DFT results

Compound & Space group & Case & experimental value & Theory & Remark & Calculated direct gap E_g,dir [eV] \\
\hline
ordered PbS0.5Se0.5 & - & nanosheet & - & PBE0@PBE & - & 2.315 \\
CuPt-ordered InP0.5As0.5 & - & - & - & PBE & doubtful: the gap is so narrow that the bands may be crossed or inverted & 0.094 \\
GeSi11 & Cm, monoclinic & - & - & GFN1-xTB (tight binding) & - & 0.609 \\
indium(II) selenide (InSe) & - & nanosheet & - & HSE06@PBE & - & 2.072 \\
CdSnO2 & P4mm & - & - & HSE06@PBE & - & 1.473 \\
alpha-CsSnI3 & Pm-3m & +1.6% uniaxial strain along [001] & - & PBE & - & 0.509 \\
LuGa2AlO6 & R3, rhombohedral & cell parameters taken from ScGa2AlO6 & - & PBEsol & - & 3.813 \\
ordered Mg0.375Zn0.625S & Pm, monoclinic & +2% (100) biaxial strain, out-of-plane dimension fixed & - & HSE06@PBE & - & 3.305 \\
Te2MoO9 & Cmmm & - & - & HSE06@PBE & - & 2.579 \\
SrCaSn2O6 & Imm2, orthorhombic & - & - & PBE0@PBE & - & 4.765 \\
thortveitite-type Cd2As2O7 & C2/m & - & - & HSE06 & - & 4.080 \\
wurtzite magnesium telluride & - & biaxially strained by -3.6% in the (0001) plane & unstrained MgTe (β, wurtzite, P63mc): band gap = 3.49 eV (direct) & GW (G0W0@PBEsol) & - & 3.594 \\
K2RbBiCl6 & Fm-3m & at 4.5 GPa & - & HSE06 & - & 4.844 \\
YLuO3 & R-3c, rhombohedral & - & - & PBEsol & - & 2.963 \\
NaKO & F-43m, cubic & - & - & PBE & - & 1.949 \\
germanium(IV) oxide (GeO2) & I4/mmm, tetragonal & - & GeO2 (rutile, P42/mnm): band gap = 4.68 eV (10 K, optical absorption) & PBEsol & - & 2.945 \\